DFT results

Formula  Space group  Case  Method  V/N [Å3/atom]  expt.
WMoSi  F-43m, #216  -  RPBE  18.1  -
anatase-type SnO2  -  -  DFT-LDA  13.3  SnO2 (P42/mnm): volume 11.92 Å³/atom (diffraction)
B2 MoW  Pm-3m, #221  -  EAM (force field)  15.9  -
Ca2PI  R-3m, #166  at 2 GPa  PET-OMat-S (machine-learned potential)  28.4  Ca2PI (R-3m) at ambient pressure: volume 29.75 Å³/atom (diffraction)
MgZnF4  I4_1md, #109  -  PET-OMAD-S (machine-learned potential)  11.3  -
TiCoBi  F-43m, #216  -  GGA-PBEsol  17.5  -
Li3Sb  Fm-3m  at 3 GPa  GGA-PBEsol  15.8  Li3Sb (Fm-3m) at ambient pressure: volume 17.64 Å³/atom (diffraction)
Zr4Al2CN  P-3m1, #164  -  PET-MAD-S 1.6 (machine-learned potential)  16.9  -
rock-salt CaS  Fm-3m  +1.6% biaxial strain in the (111) plane  r²SCAN  23.7  unstrained CaS (Fm-3m): volume 23.03 Å³/atom (diffraction)
CdO  Fm-3m  -1.5% biaxial strain in the (111) plane  GGA-PBEsol  12.7  unstrained CdO (Fm-3m): volume 12.95 Å³/atom (diffraction)
MgAu2  Fd-3m  -  MACE-MPA-0 (machine-learned potential)  20.0  -
CrB-type CaSi  -  +1.6% biaxial strain in the (001) plane  optB86b-vdW  23.9  unstrained CaSi (Cmcm): volume 24.22 Å³/atom (diffraction)
w-BN  -  -1% biaxial strain in the (10-10) plane  GGA-PBEsol  5.8  unstrained BN (F-43m): volume 5.91 Å³/atom (diffraction)
NiI  Fm-3m  -  GGA-PBEsol  19.0  -
delafossite CuAlO2  R-3m, #166  -  r²SCAN  9.9  volume 10.04 Å³/atom (diffraction)
δ-TiCu  -  -  GGA-PBEsol  13.6  volume 14.08 Å³/atom (diffraction)
rutile GeO2  P42/mnm  -  GGA-PBE  9.8  volume 9.22 Å³/atom (diffraction)
MgZnO2  P4/mmm, #123  +0.8% biaxial strain in the (110) plane  rigid-ion Morse (force field)  9.4  -
Ni2B  I4/mcm, #140  -  MACE-MPA-0 (machine-learned potential)  8.8  volume 8.82 Å³/atom (diffraction)
Li3In2  R-3m, #166  -  PET-OMAD-S (machine-learned potential)  18.4  volume 19.18 Å³/atom (diffraction)
ZrCu2In  Fm-3m  -  DFT-LDA  15.4  volume 16.15 Å³/atom (diffraction)
rhombohedral Al4C3  -  -  DFT-LDA  11.1  volume 11.42 Å³/atom (diffraction)
CsK2P  Fm-3m, #225  -  WC  32.6  -
β-NaN3  -  +1.6% biaxial strain in the (0001) plane  PET-OMAD-S (machine-learned potential)  15.0  -
CdS  Cmc21  -  GGA-PBEsol  24.8  CdS (F-43m): volume 24.81 Å³/atom (diffraction)
GeSi3  P-4m2, #115  -  GGA-PBE  21.3  -
Li2CuPb  F-43m, #216  -  r²SCAN  16.4  -
K2Te  Fm-3m, #225  at 4.5 GPa  PBE+D4  37.0  K2Te (Fm-3m) at ambient pressure: volume 46.50 Å³/atom (diffraction)
Al2PAs  P-4m2, #115  +2% biaxial strain in the (001) plane  GGA-PBEsol  22.0  -
zinc blende ZnS  F-43m, #216  -  GGA-PBEsol  19.2  volume 19.84 Å³/atom (diffraction)
Co2ZrSi2  I4/mmm, #139  -  rev-vdW-DF2  13.4  -
B3 BeTe  -  at 1 GPa  DFT-LDA  21.1  -